Simulation summary

compound, space group, case, functional, calculated band gap [eV], experimental value
BaZnOS, Cmcm, -, PBE0@PBE, 4.16, "band gap = 3.9 eV (powder, diffuse reflectance)"
SnO2, P6222, -, B3LYP, 3.91, SnO2 (phase not stated): band gap = 3.6 eV (macroscopic bulk)
ordered Si0.5Ge0.5, Iba2, biaxially strained by +3.6% in the (001) plane, DFT (PBEsol), 0.00, "Si0.5Ge0.5 (alloy, amorphous): optical gap = 1.43 eV (film, hydrogenated a-Si,Ge:H, about 50 at.% Ge, magnetron sputtered, Tauc plot)"
HgZnSSe, P4/mmm, -, DFT-LDA, 0.00, -
ordered Sn0.2Si0.1Ge0.7C, C2, sheared by +2.25% between the [100] and [001] axes, hybrid DFT (HSE06), 2.07, -
ordered In0.5Al0.5As0.25Sb0.75, R3m, -, DFT-LDA, 0.00, -
CaCdF4, P4/mmm, biaxially strained by -0.8% in the (100) plane, DFT-LDA, 4.07, -
Pb5Zr3Sn2O15, R3m, -, DFT (PBEsol), 2.40, -
Cd2SSe, R3m, +1.5% biaxial strain in the (0001) plane, HSE06@PBE, 1.52, -
ordered Hf0.75Zr0.25Se2, -, "2D sheet, +3% uniaxial strain along the shortest lattice vector", HSE03, 1.11, -
GeSiP2O, Cc, -, r2SCAN+D3(BJ), 1.35, -
SnGeSi, Pmm2, +0.75% [001] uniaxial strain, DFT (r2SCAN), 0.00, -
cubic perovskite NaTaO3, -, -, HSE06@PBE, 4.06, "NaTaO3 (phase not stated): band gap = 4.0 eV (powder, NiO-loaded photocatalyst)"
ZrMoSe2Te2, Pm, cell parameters taken from TiMoSe2Te2, PBE+D3(BJ), 0.00, -
ordered GeS0.5Se0.25Te0.25, Pm, biaxially strained by +2% in the (001) plane, GLLB-SC, 0.81, -
SiC, P-6m2, +2.4% biaxial strain in the (0001) plane, HSE06@PBE, 2.11, "unstrained SiC (hexagonal, P63mc): band gap = 3.26 eV"
InGaSe2, -, sheet, GLLB-SC, 2.53, -
AgSbSe2, P3m1, -, GW (G₀W₀@PBE), 0.66, AgSbSe2 (Fm-3m): band gap = 0.58 eV (298 K)
zinc-blende InP, F-43m, -, LDA+SOC, 0.18, band gap = 1.42 eV (Varshni fit to 0 K)
WMoO5, C2/m, "ordering with C2/m symmetry, 71% of pairs unlike", hybrid DFT (HSE06), 0.00, -
VWSi4, C2/m, "uniaxial strain ∥ [010]: +3%, transverse dimensions constant", DFT (PBEsol), 0.00, -
full-Heusler Co2MnSi, -, sheared by +4.5% between the [110] and [001] axes, WC, 0.00, "unstrained Co2MnSi (full-Heusler, Fm-3m): band gap = 0 eV (metallic, no gap)"
ordered AlP0.5As0.5, R3m, "+3.6% (0001) biaxial strain, out-of-plane dimension fixed", GW (G₀W₀@PBE), 2.07, -
alpha-WO3, P4/nmm, -, BLYP, 0.43, WO3 (P21/c): band gap = 2.7 eV (n-type)
Si4C3Ge, Amm2, +1.6% [010] uniaxial strain, AM05, 0.00, -
Li2TiF6, P42/mnm, -, DFT-LDA, 4.52, -
H2CdO2, Cm, +2% [100] uniaxial strain, HSE06@PBE, 3.22, "H2CdO2 (P-3m1): band gap = 4.45 eV (nanostructure, 40 nm, optical absorption)"
InAl2GaAs3Sb, P1, P1 order with 58% unlike pairs, hybrid DFT (HSE06), 1.18, -
Pt2Al3, P63/mmc, -, DFT (PBE), 0.00, -
Cd2HgSTe2, Imm2, -1.6% [001] uniaxial strain, hybrid DFT (HSE06), 0.71, -
3R-WS2, -, "uniaxial strain ∥ [0001]: +2%, transverse dimensions constant", HSE06@PBE, 1.46, "unstrained WS2 (3R, R3m): optical gap = 2.07 eV"
Al3PAsSb, Cm, -, DFT (PBEsol), 0.77, -